Computed values

compound	symmetry	case	functional	remark	result	measured
tetragonal NbAs	I4_1md	[100]–[001] shear strain: +1.8%	PBEsol	without LO-TO splitting	top zone-centre optical mode 274 1/cm	NbAs (I41md): highest zone-centre phonon 268 cm⁻¹ (at room temperature, by Raman spectroscopy, on a single crystal)
trigonal TaTi3S4Se4	P3m1	-	r2SCAN+D3(BJ)	-	ΔHf -1.23 eV/atom	-
DyPdBi	F-43m	-	PBEsol+U+SOC	not the ground state	total magnetic moment per atom 1.64 μB per atom	-
tetragonal K2SeI4	I4/mmm	[001]–[110] shear strain: +3.38%	r2SCAN	-	ε(0) 8.2	-
RbKBr2	Fm-3m	-	LDA	-	ε(0) 7.6	-
monoclinic ZrTi2Pt3GeSi2	Cm	-	WC	doubtful: it includes the strain energy of another functional's geometry	ΔHf -0.97 eV/atom	-
orthorhombic HRhS2	Pmn2_1	(010) plane strained biaxially by +2%, remaining dimensions unchanged	BEEF-vdW	-	lowest optical-branch frequency at the BZ center (negative for an imaginary mode) 77.42 1/cm	-
cubic LiZrIrSi	F-43m	-	PET-MAD-S 1.6 (machine-learned potential)	-	polycrystalline longitudinal elastic wave velocity vl 5.125 km s⁻¹; isotropic aggregate VS 2.663 km s⁻¹; Debye temperature ΘD from the average sound velocity 360.7 K	-
ZrPd2Cd	Fm-3m	-	PBEsol	-	ΔHf -0.60 eV/atom	-
monoclinic CdSn2I4Br2	C2/m	-	HSE06	-	harmonic average of the effective mass of holes over crystal directions 0.830 m_e	-
PdTe2	P-3m1	+2% uniaxial strain along [11-20], other dimensions held	r2SCAN	without LO-TO splitting	top zone-centre optical mode 174 1/cm	-
hexagonal SrCuSi	P6_3/mmc	-	HISS	doubtful: the average over energy may be far from the value at the Fermi level itself, and can even change the other way	N(E) within ~0.2 eV of EF 0.369 states/eV per atom	-